Q: What does r²SCAN+rVV10 give for 1T-TiTe2 in P-3m1 (-2.4% biaxial strain in the (0001) plane, other dimensions held)?
A: The calculated bandgap energy is 0.00 eV.
As measured, unstrained TiTe2 (P-3m1) has a band gap of 0 eV (metallic, no gap).

Q: What does GLLB-SC give for NbTaLi2O6 in R3 (+2.4% biaxial (0001) strain at constant perpendicular cell length)?
A: The calculated bandgap energy is 5.96 eV.

Task: estimate the HSE06 result for NbVO5 in Cm.
Answer: calculated bandgap energy 3.07 eV

Q: What does HSE06@PBE give for a 2D sheet of Ge2PtS3Se3 (isotropic in-plane strain of +2%)?
A: The calculated bandgap energy is 1.26 eV.

Task: estimate the PBE result for TiRh in P-6m2 (on the lattice of TiCo).
Answer: calculated bandgap energy 0.00 eV
In experiments on unstrained TiRh (phase not stated), the band gap is 0 eV (a metal, no gap).

Q: What does PBE give for L12 InLa3?
A: The calculated bandgap energy is 0.00 eV.
In experiments on it, the band gap is 0 eV (a metal, no gap).

Q: What does GW (G0W0 from PBE) give for potassium fluoride in Fm-3m (P = 4 GPa)?
A: The calculated bandgap energy is 10.28 eV.
Experiment gives KF (rocksalt, Fm-3m) at ambient pressure a band gap of 10.7 eV.

Task: estimate the LDA result for ordered InSe0.5S0.5 in R3m.
Answer: calculated bandgap energy 0.28 eV

Task: estimate the PBE result for Zr2SrBaO6 in R3m (+1.5% isotropic strain within the (0001) plane).
Answer: calculated bandgap energy 3.12 eV

Task: estimate the LDA result for orthorhombic distrontium silicide (-1.5% isotropic strain within the (010) plane).
Answer: calculated bandgap energy 0.22 eV

Task: estimate the LDA result for MnCaN2 in P63/mmc (ISPIN = 1).
Answer: calculated bandgap energy 0.00 eV

Task: estimate the r2SCAN result for ordered Ge0.875Si0.125 in P3m1 (+1% isotropic strain within the (0001) plane) (remark: doubtful: so small a gap may close between the k-points).
Answer: calculated bandgap energy 0.02 eV

Task: estimate the HSE06 result for NaSr2SiI in P4mm (-2% uniaxial strain along [001]).
Answer: calculated bandgap energy 0.31 eV

Q: What does GLLB-SC give for ordered Ga0.5Al0.5N in P3m1?
A: The calculated bandgap energy is 4.16 eV.

Task: estimate the LDA (VWN) result for ordered HgS0.5Te0.5 in P3m1.
Answer: calculated bandgap energy 0.00 eV

Task: estimate the PBEsol result for Cd4Zn2S3Se3 in P3m1.
Answer: calculated bandgap energy 0.65 eV

Q: What does PBEsol give for anhydrous cadmium sulfate in Cmcm (in the unit cell of NiSO4)?
A: The calculated bandgap energy is 4.07 eV.

Q: What does HSE06@PBE give for SrCaHfSnO6 in F-43m (on the lattice of BaCaHfSnO6)?
A: The calculated bandgap energy is 5.38 eV.

Task: estimate the WC result for CrNbCN in P3m1 (+3% isotropic strain within the (11-20) plane).
Answer: calculated bandgap energy 0.00 eV

Task: estimate the TPSS result for Al4Cu in Ccce.
Answer: calculated bandgap energy 0.00 eV

Task: estimate the r²SCAN+D3(BJ) result for ReMoS2Se2 in P-6m2 (ε = +1% along [1-100], all other strain components zero).
Answer: calculated bandgap energy 0.00 eV

Q: What does LDA give for ScBN2 in Pmmn?
A: The calculated bandgap energy is 0.00 eV.

Q: What does PBE give for β-TaNO in P21/c (+3% strain applied along the [100] axis)?
A: The calculated bandgap energy is 2.05 eV.
Experiment gives unstrained TaNO (P21/c) a band gap of 2.4 eV (powder, diffuse reflectance).

Q: What does revPBE give for rhombohedral double perovskite IrLaBa2O6?
A: The calculated bandgap energy is 0.00 eV.